| Compound | Space group | Case | Functional | Remark | Highest optical phonon frequency at Γ [cm-1] | measured |
|---|---|---|---|---|---|---|
| TiNbMoZn intermetallic | P4mm | -3% uniaxial strain along [001], other dimensions held | r2SCAN | without LO-TO splitting | 294 | - |
| NaGaAs | C2/m | -3% biaxial strain in the (001) plane | WC | without LO-TO splitting | 278 | - |
| LiZrCu4 intermetallic | F-43m | - | PET-OMAD-S (machine-learned potential) | without LO-TO splitting | 356 | - |
| ScTiP2 | R-3m | at 10 GPa | MACE-MPA-0 (machine-learned potential) | without LO-TO splitting | 391 | - |
| lutetium copper oxide LuCuO2 | P6_3/mmc | -0.5% biaxial strain in the (10-10) plane | r2SCAN | without LO-TO splitting | 753 | - |
| AgRbK2OI2 | I4mm | - | LDA | without LO-TO splitting | 498 | - |
| sodium thallium calcium sulfide NaTlCaS2 | C2/m | - | PBEsol | without LO-TO splitting | 237 | - |
| WVN | P3m1 | - | PBEsol | without LO-TO splitting | 570 | - |
| barium iron bismuth oxide Ba3FeBi2O9 | P-3m1 | at 3 GPa | r2SCAN | without LO-TO splitting | 587 | - |
| vanadium platinum germanide VPtGe | P2_1/m | - | r2SCAN | without LO-TO splitting | 316 | - |
| barium cadmium phosphide BaCd2P2 | P-3m1 | - | PBEsol | without LO-TO splitting | 257 | highest zone-centre phonon 262 cm⁻¹ (powder, Raman) |
| Cd2HgS2Te | I-4m2 | - | HSE06 | without LO-TO splitting | 265 | - |
| ScPt2Zn intermetallic | I4/mmm | - | PBEsol | without LO-TO splitting | 272 | - |
| lutetium zirconium sulfide Lu2Zr2S7 | Fd-3m | - | SevenNet-l3i5 (machine-learned potential) | without LO-TO splitting | 409 | - |
| Mg2BN2Br | C2/c | - | B3LYP | without LO-TO splitting | 1738 | - |
| Al2PAs | P3m1 | +3% uniaxial strain along [0001] | PBEsol | without LO-TO splitting | 407 | - |